* ZrTaCSi in R3m: PBE cell length a 3.226 Å, length of lattice vector c 20.13 Å, calculated density 8.575 g/cm³, nearest-neighbor distance averaged over all atoms 2.356 Å, min. Zr–1NN distance 2.293 Å, longest center-to-vertex distance in the Zr coordination polyhedron 2.293 Å
* Ge2Ti2Te5 in P-3m1, +2% uniaxial strain along [11-20]: rev-vdW-DF2 cell length a 3.817 Å, length of lattice vector c 18.38 Å, calculated density 6.226 g/cm³, nearest-neighbor distance averaged over all atoms 2.822 Å, min. Ge–1NN distance 2.918 Å, longest center-to-vertex distance in the Ge coordination polyhedron 3.258 Å
* trigonal Rb2PdC2 in #164, -1.5% biaxial strain in the (0001) plane: PBE cell length a 5.374 Å, length of lattice vector c 5.304 Å, calculated density 3.773 g/cm³, nearest-neighbor distance averaged over all atoms 2.172 Å, min. C–1NN distance 1.273 Å, longest center-to-vertex distance in the C coordination polyhedron 1.273 Å [experiment: unstrained Rb2PdC2 (P-3m1): a = 5.357, c = 5.289 Å (298 K, neutron powder diffraction)]
* monoclinic ordered Si0.5Sn0.5 in #8, +0.75% uniaxial strain along [010]: r²SCAN cell length a 14.03 Å, b-axis lattice constant 4.240 Å, length of lattice vector c 6.002 Å, calculated density 4.518 g/cm³, nearest-neighbor distance averaged over all atoms 2.495 Å, min. Sn–1NN distance 2.601 Å
* HfMoS5 in Pm: PBE cell length a 4.800 Å, b-axis lattice constant 4.557 Å, length of lattice vector c 7.790 Å, calculated density 4.256 g/cm³, nearest-neighbor distance averaged over all atoms 2.370 Å, conventional unit-cell parameter β 95.37 °
* monoclinic NaAg3Cr2O6 in #7: PBE+U cell length a 5.394 Å, b-axis lattice constant 6.489 Å, length of lattice vector c 10.41 Å, conventional unit-cell parameter β 117.1 °
* monoclinic Si4GeCSn2 in #8: r²SCAN cell length a 14.47 Å, b-axis lattice constant 3.868 Å, length of lattice vector c 6.715 Å, calculated density 4.328 g/cm³, nearest-neighbor distance averaged over all atoms 2.206 Å, conventional unit-cell parameter β 117.5 °
* orthorhombic Sn4Ge2HfSiO16 in #69: r²SCAN cell length a 6.152 Å, b-axis lattice constant 12.91 Å, length of lattice vector c 13.17 Å, calculated density 6.871 g/cm³, nearest-neighbor distance averaged over all atoms 1.928 Å, min. Ge–1NN distance 1.886 Å
* Sn4Ge2Se3Te3 in P2/m, at 2 GPa: r²SCAN cell length a 7.336 Å, b-axis lattice constant 4.238 Å, length of lattice vector c 10.43 Å, calculated density 6.349 g/cm³, nearest-neighbor distance averaged over all atoms 2.974 Å, min. Te–1NN distance 2.902 Å
* ScNi2Cu4 in Pnma: PBE cell length a 7.812 Å, b-axis lattice constant 4.824 Å, length of lattice vector c 9.837 Å
* rhombohedral YAgOSe in #160, at 12 GPa: PBEsol cell length a 3.752 Å, length of lattice vector c 15.81 Å, calculated density 7.540 g/cm³, nearest-neighbor distance averaged over all atoms 2.387 Å, min. Y–1NN distance 2.240 Å, longest center-to-vertex distance in the Y coordination polyhedron 2.240 Å
* orthorhombic GdAg2TlS3 in #62: PBE+U cell length a 14.01 Å, b-axis lattice constant 4.133 Å, length of lattice vector c 11.38 Å
* rhombohedral NaAg4Sb2 in #166: PBEsol cell length a 4.637 Å, length of lattice vector c 24.68 Å, calculated density 7.566 g/cm³, nearest-neighbor distance averaged over all atoms 2.856 Å, min. Ag–1NN distance 2.768 Å, longest center-to-vertex distance in the Ag coordination polyhedron 3.491 Å
* rhombohedral Zr3Nb3SnSb in #146: PBEsol cell length a 7.591 Å, length of lattice vector c 9.468 Å, calculated density 8.358 g/cm³, nearest-neighbor distance averaged over all atoms 2.770 Å
* rhombohedral ordered In0.8Ga0.2P0.4As0.6 in #160: PBEsol cell length a 4.184 Å, length of lattice vector c 51.45 Å, calculated density 5.209 g/cm³, nearest-neighbor distance averaged over all atoms 2.543 Å
* rhombohedral LiInTe2 in #160, +2% biaxial strain in the (0001) plane: PBEsol cell length a 4.598 Å, length of lattice vector c 21.35 Å, calculated density 4.806 g/cm³, nearest-neighbor distance averaged over all atoms 2.724 Å, min. In–1NN distance 2.687 Å, longest center-to-vertex distance in the In coordination polyhedron 2.918 Å [experiment: unstrained LiInTe2 (tetragonal, I-42d): density = 4.87 g/cm³]